{"compound": "CrVO4-type indium(III) phosphate", "method": "r2SCAN", "density [g/cm³]": 4.78, "energy above competing phases [meV/atom]": -60, "cohesive energy [eV/atom]": 5.11, "observed": "density = 4.9 g/cm³"}
{"compound": "Cl4LiTl", "space_group": "P2_1/c", "method": "r2SCAN+rVV10", "density [g/cm³]": 4.13, "energy above competing phases [meV/atom]": 16, "cohesive energy [eV/atom]": 2.86}
{"compound": "ordered CeNBr0.5Cl0.5", "space_group": "P4mm", "method": "r2SCAN", "formation energy [eV/atom]": -2.05}
{"compound": "Rb3YV2O8", "space_group": "P-3m1", "method": "HSE06", "theoretical least direct gap [eV]": 5.10}
{"compound": "Fe2Si2Th (103)", "space_group": "I4/mmm", "system": "non-spin-polarized", "method": "r2SCAN", "work function [eV]": 3.89}
{"compound": "Rh/Ni2/Co1/Re1/Au1/Ag1 at +1.5% strain", "method": "PBEsol", "strain energy of magnet and cap [J/m²]": 2.32}
{"compound": "ThRhSn", "space_group": "P-62m", "system": "(11-21) surface", "method": "RPBE", "remark": "on the ThRh side of (11−21), nearest to Rh and Th", "energy of CH4's fragments side by side in RPBE [eV]": 0.25}
{"compound": "B2 CuPd (210)", "method": "r2SCAN", "work function [eV]": 4.80}
{"compound": "D022 tantalum trialuminide", "method": "r2SCAN+rVV10", "density [g/cm³]": 6.99, "cohesive energy [eV/atom]": 5.25, "states at Fermi level [per eV per atom]": 0.16, "observed": "density = 7.02 g/cm³ (298 K), cohesive energy = 4.79 eV per atom (DO22, derived from heat of formation)"}
{"compound": "LuHSe", "space_group": "P-6m2", "system": "(10-11) surface", "method": "r2SCAN+rVV10", "surface energy [J/m2]": 1.20}
{"compound": "pyrolusite (manganese(IV) oxide)", "method": "r2SCANh", "largest atomic moment [μB]": 2.47, "magnetisation [T]": 0.00, "lead of parallel spins over the best other order [meV per magnetic atom]": -39, "observed": "ordered moment = 2.34 μB (for Mn)"}
{"compound": "Ba2BiPd (111)", "space_group": "Fm-3m", "method": "r2SCAN+rVV10", "surface energy [J/m2]": 0.31}
{"compound": "Ba2CaH6", "space_group": "P-3", "method": "r2SCAN", "magnetic moment [μB/atom]": 0.00}
{"compound": "BBiO3Ra3", "space_group": "P-42_1m", "method": "r2SCAN+rVV10", "density [g/cm³]": 7.38, "energy above competing phases [meV/atom]": -17, "cohesive energy [eV/atom]": 5.17}
{"compound": "hexagonal WC", "space_group": "P-6m2", "system": "(10-10) surface", "method": "learned potential, on a structure that it relaxed and DFT didn't", "adsorption energy of H by a learned potential, which relaxed the structure [eV]": -1.38, "adsorption energy of N by a learned potential, which relaxed the structure [eV]": -1.23, "adsorption energy of H less that of N by a learned potential, which relaxed the structure [eV]": -0.15}
{"compound": "IrPbSn", "space_group": "F-43m", "method": "r2SCAN", "volume [Å³/atom]": 22.9}
{"compound": "Ge5O14Pb3Zn", "space_group": "P321", "method": "PBEsol", "magnetic moment [μB/atom]": 0.00}
{"compound": "Li6Al2SiO8", "space_group": "P1", "method": "a learned potential, on a structure that the potential relaxed and DFT didn't", "volume by a learned potential, on a structure that it relaxed and DFT didn't [Å³ per atom]": 9.76, "formation energy by a learned potential, on a structure that it relaxed and DFT didn't [eV per atom]": -2.824, "energy above rivals by a learned potential, on a structure that it relaxed and DFT didn't [meV per atom]": 65}
{"compound": "AuPtZr", "space_group": "Pnma", "method": "PBEsol", "magnetic moment [μB/atom]": 0.00}
{"compound": "CdO8ThV2", "space_group": "I-4m2", "method": "r2SCAN+rVV10", "volume [Å³/atom]": 13.8}
{"compound": "NaNbO2", "space_group": "P6_3/mmc", "method": "r2SCAN", "magnetic moment [μB/atom]": 0.00}
{"compound": "Ru: the Ru(0001) surface with 1 N, 1 O, 1 Ru and 1 H added, structure 7dcce8", "method": "Our DFT code (PBEsol)", "energy from the start [eV]": -0.01}
{"compound": "KNi4H2Se2", "space_group": "Cmmm", "method": "PBE", "density [g/cm³]": 5.71, "cohesive energy [eV/atom]": 3.61, "states at Fermi level [per eV per atom]": 0.82}
{"compound": "Rh2Th (11-20)", "space_group": "P6_3/mmc", "method": "r2SCAN", "surface energy [J/m2]": 1.39}
{"compound": "beta-beryllia", "method": "r2SCAN+rVV10", "density [g/cm³]": 2.93, "energy above competing phases [meV/atom]": 19, "cohesive energy [eV/atom]": 6.37, "observed": "density = 2.69 g/cm³ (β, tetragonal, theoretical density, high-temperature phase); BeO (P63mc): cohesive energy = 281 kcal/mol"}
{"compound": "Al3GeRh4", "space_group": "Im-3m", "method": "r2SCAN", "remark": "the magnetic order is undecided", "magnetic moment [μB/atom]": 0.10}
{"compound": "WSe2–WS2 alloy (10% WS2) doped with Nb to 10^19.42 cm⁻³ and grown at 1025 °C at anion share 0", "method": "VASP (PBEsol with hybrid band edges)", "log10 of the holes per cm³": 18.53, "log10 of the solubility per cm³": 20.53, "supersaturation [eV]": -0.661}
{"compound": "As4BrO6Rb", "space_group": "P6/mmm", "method": "vdW-DF3-opt2", "density [g/cm³]": 4.23, "energy above competing phases [meV/atom]": -40}
{"compound": "CaNi4Y", "space_group": "F-43m", "method": "r2SCAN", "density [g/cm³]": 6.71, "energy above competing phases [meV/atom]": 26, "cohesive energy [eV/atom]": 4.38, "states at Fermi level [per eV per atom]": 0.96}
{"compound": "cesium monoxide", "space_group": "P-3m1", "method": "HSE06+D3", "formation energy [eV/atom]": -1.10, "observed": "Cs2O (hexagonal, R-3m): formation enthalpy = -346 kJ/mol (298 K)"}
{"compound": "WS2:Nb (N_Nb = 10^19.6 cm⁻³, T_growth = 1050 °C, anion share = 0.6)", "method": "HSE06 defect energies in mass action", "log10 of the holes per cm³": 18.48, "supersaturation [eV]": -0.654}
{"compound": "Li11Ta3O12F2", "space_group": "C2/m", "method": "HSE06", "theoretical band gap [eV]": 4.43}